First-principles data

DFT (r2SCAN) predicts that Au4Mg6Ba (P-6m2) has an atomic volume of 21.5 Å3/atom.
DFT-PBEsol predicts that AlNi2TaTiSi3 (Pmm2) has an atomic volume of 13.3 Å3/atom.
PET-OMat-S (machine-learned potential) predicts that Pb4SSeTe2 (P4mm) has an atomic volume of 32.2 Å3/atom.
hybrid DFT (HSE06) gives Rh3In2S2 (R-3m) an atomic volume of 17.6 Å3/atom.
hybrid DFT (HSE06) gives HgSb2SeSCl2 (Cm) (remark: doubtful: it relaxed to a cell whose proportions differ from the given one's by over 8%) an atomic volume of 31.1 Å3/atom.
Stillinger-Weber (force field) predicts that Hg4S3Se (Pmn21) has an atomic volume of 25.8 Å3/atom.
DFT (r2SCAN) gives Be2GeSiAsP3 (P1) an atomic volume of 17.6 Å3/atom.
r²SCAN+rVV10 gives Hf5S8Se2 (C2/m) an atomic volume of 23.0 Å3/atom.
hybrid DFT (HSE06) gives silver indium ditelluride (AgInTe2) (Pna21) an atomic volume of 34.3 Å3/atom. In experiments on AgInTe2 (I-42d), the volume is 33.02 Å³/atom (diffraction).
DFT-PBEsol gives GaAlSc8Y2N12 (Cm) (remark: doubtful: it relaxed to a cell whose proportions differ from the given one's by over 8%) an atomic volume of 11.3 Å3/atom.
DFT-PBEsol gives Ru5Ni3 (P3m1) an atomic volume of 12.4 Å3/atom.
DFT-PBEsol gives Al4TaTi (Cmcm) an atomic volume of 15.7 Å3/atom.
DFT (r2SCAN) predicts that Hf2PbBaO6 (Imm2) has an atomic volume of 14.3 Å3/atom.
CAM-B3LYP predicts that AgAlS2 (P3m1) has an atomic volume of 18.6 Å3/atom. Measurements on AgAlS2 (P3m1) find a volume of 18.14 Å³/atom (diffraction).
hybrid DFT (HSE06) predicts that Cd2Au3AgO8 (P-1) has an atomic volume of 12.7 Å3/atom.
PET-OMat-S (machine-learned potential) gives Ir5Ta (Cmmm) an atomic volume of 15.0 Å3/atom.